Computed values

Within DFT-HSE06, magnesium carbodiimide (MgCN2) in P6_3/mmc (-2.4% uniaxial strain along [1-100]) is found to have a mean transverse strain of 0.471 %.
Au2SiTe3 in Cmc2_1 was studied in r2SCAN+rVV10, where its energy of formation equals 0.03 eV/atom.
Within DFT-r2SCAN, CdRuPdIn in F-43m (on the lattice of MgRuPdIn) (remark: without LO-TO splitting) is found to have a top optical phonon of 201 cm-1.
Measurements on unstrained MgWO4 (wolframite, monoclinic, P2/c) find a band gap of 4.06 eV. wolframite-type MgWO4 in P2/c (+1% biaxial strain in the (001) plane) was studied in mBJ, where its theoretical smallest direct gap equals 4.704 eV.
Within optB88-vdW, NaLi5H4At2 in C222 is found to have a theoretical smallest direct gap of 3.399 eV.
Na2Sb2STe2Se in P1 was studied in PET-OMAD-S (machine-learned potential), where its bulk modulus equals 21 GPa.
Within DFT-PBEsol, VMn3In2C2 in P3m1 is found to have a transverse speed of sound in a polycrystal of 3.413 km/s and an elastic Debye temperature of 487.8 K.
Within DFT-PBEsol, CaLaLiS3 in C2/m (on the lattice of CaYLiS3) is found to have a lowest optical phonon at the zone centre (negative if imaginary) of 59.86 cm⁻¹, a mean electronic relative permittivity of 6.614 and a long-wavelength refractive index (mean over directions) of 2.572.
In3GaP3Bi in Cm was studied in r2SCAN+D3(BJ)-ATM+SOC, where its energy of formation equals -0.21 eV/atom.
LaAlGe in P6/mmm (on the lattice of LaGaGe) was studied in DFT-r2SCAN, where its density of states within about 0.2 eV of the Fermi level equals 0.284 states/eV per atom, its Drude plasma energy (mean over directions) equals 3.084 eV, its Drude plasma energy (in the basal plane) equals 3.229 eV, its Drude plasma energy (along c) equals 2.773 eV, its resistivity times mean free path, ρλ (mean over directions) equals 30.63 10⁻¹⁶ Ω m² and its resistivity times mean free path, ρλ (in the basal plane) equals 29.75 10⁻¹⁶ Ω m².
MoNiAl2 in Fm-3m (+2% biaxial strain in the (001) plane) was studied in DFT-PBEsol, where its density equals 6.384 g/cm³, its mean distance to the nearest neighbour equals 2.603 Å, its shortest distance from Mo to its first shell of neighbours equals 2.603 Å, its longest distance from Mo to its first shell of neighbours equals 2.603 Å and its strain normal to the (001) plane equals -2.149 %.
Within r2SCAN+D4, AlBiO4 in P3_121 is found to have a mean electronic relative permittivity of 3.872 and a long-wavelength refractive index (mean over directions) of 1.968.
Within DFT-HSE06, Zr2TiCu in P4/mmm (+3% biaxial strain in the (100) plane) is found to have a theoretical band gap of 0.00 eV.
Within DFT-HSE06, CuHgAl4 in P4/mmm is found to have a density of states within about 0.4 eV of the Fermi level of 0.260 states/eV per atom and a highest zone-centre vibration of the computed cell of 334.4 cm⁻¹.
Sr2Au3Pb in R-3m was studied in DFT-HSE06, where its energy of formation equals -0.51 eV/atom.
indium orthoniobate (InNbO4) in C2/m was studied in DFT-r2SCAN, where its mean distance from the In site to its 6 nearest neighbours equals 2.173 Å.